[GGA-PBEsol] Mn2CoAl (F-43m), +1.5% shear strain between [110] and [001] (remark: doubtful): net magnetic moment = 0.50 μB/atom; vs experimental value: unstrained Mn2CoAl (F-43m): saturation moment per atom 0.5 μB (polycrystal, 5 K, SQUID magnetometry)
[r²SCAN] Hf4AgZn (P4/mmm): resistivity from phonons at 300 K (in the basal plane) = 34.32 μΩ cm, resistivity from phonons at 300 K (along c) = 63.32 μΩ cm, electron-phonon coupling constant λ = 0.340, electrons' mean free path at 300 K = 5.845 nm